Computed values

| compound | symmetry | case | theory | remark | VBM depth below vacuum [eV] | experiment |
|---|---|---|---|---|---|---|
| Bi$_{2}$OSe$_{2}$(001) surface | P4/nmm | - | r²SCAN+D4 | - | 5.35 | - |
| GeSi$_{2}$O$_{6}$(11$\bar{1}$) surface | C2/c | - | GGA-PBEsol | - | 8.26 | - |
| zinc-blende GaP | F-43m | (110) surface | r²SCAN | - | 5.49 | ionisation energy 6.01 eV ((110) face) |
| Mg6Se5S | C2/m | (131) surface | r²SCAN | - | 5.60 | - |
| Zn$_{26}$BeO$_{27}$(110) surface | F$\bar{4}$3m | - | r²SCAN | - | 6.07 | - |
| molybdenum sulfide selenide(0001) surface | P$\bar{3}$m1 | - | r²SCAN+rVV10 | - | 4.86 | - |
| YBi$_{3}$Ta$_{12}$O$_{36}$(010) surface | Cm | - | r²SCAN | - | 7.30 | - |
| La$_{2}$OS$_{2}$(011) surface | P2$_{1}$/c | - | r²SCAN | - | 5.13 | - |
| HfVO$_{4}$(010) surface | P2/c | - | r²SCAN | - | 5.76 | - |
| SrCaGe(100) surface | Pnma | - | r²SCAN | - | 2.24 | - |
| hafnium germanate(001) surface | I4$_{1}$/a | - | r²SCAN | - | 7.88 | - |
| Bi$_{4}$O$_{3}$(BO$_{3}$)$_{2}$(101) surface | P2$_{1}$/c | - | r²SCAN+rVV10 | - | 4.98 | - |
| cubic indium oxide(111) surface | - | - | r²SCAN | - | 6.44 | In2O3 (Ia-3): ionisation energy 8.15 eV |
| indium vanadate(010) surface | P$\bar{1}$ | - | r²SCAN | - | 7.50 | - |
| Ba$_{2}$PbO$_{3}$(100) surface | P2$_{1}$/c | - | r²SCAN | - | 3.34 | - |
| Pr3HoO6 | R-3 | (21-34) surface | r²SCAN | 4f levels left out | 4.29 | - |
| HZO(11$\bar{1}$) surface | P2$_{1}$/c | - | r²SCAN | - | 7.18 | - |
| Nd$_{3}$GaC$_{3}$(0001) surface | P6$_{3}$/m | - | r²SCAN+D4 | 4f levels left out | 3.55 | - |
| cristobalite-like boron phosphate(100) surface | - | - | r²SCAN | - | 9.24 | - |
| In$_{2}$O(PO$_{4}$) | P$\bar{1}$ | (10$\bar{2}$) facet | r²SCAN | - | 6.55 | - |
| V$_{2}$SiO$_{5}$(001) surface | I4$_{1}$/amd | - | r²SCAN | - | 4.59 | - |
| stishovite (silica) | P4$_{2}$/mnm | (001) facet | r²SCAN | - | 7.10 | SiO2 (amorphous): ionisation energy 9.4 eV |
| ZnBeO$_{2}$(102) surface | I$\bar{4}$2d | - | r²SCAN+rVV10 | - | 6.67 | - |
| Sb$_{3}$AsTe$_{6}$(10$\bar{2}$) surface | P2$_{1}$/m | - | r²SCAN+rVV10 | - | 4.74 | - |
| LiIn(CN$_{2}$)$_{2}$(001) surface | Pbcn | - | r²SCAN | - | 6.33 | - |
| Al$_{2}$SeS$_{2}$(010) surface | Cc | - | r²SCAN | - | 5.84 | - |
| Ni2Te3O8 | C2/c | (110) surface | r²SCAN+U | - | 6.34 | - |
| arsenic pentaselenide(001) surface | P$\bar{1}$ | - | r²SCAN | - | 5.75 | - |
| CaY2BeO5 | Pna21 | (210) surface | r²SCAN | - | 5.61 | - |
| Ti$_{3}$GeO$_{8}$(100) surface | Cmmm | - | r²SCAN | - | 7.81 | - |
| GdHCl$_{2}$(0001) surface | P6$_{3}$/mmc | - | r²SCAN+rVV10 | - | 7.59 | - |
| Ag$_{3}$In(PO$_{4}$)$_{2}$(111) surface | C2/m | - | r²SCAN | - | 6.07 | - |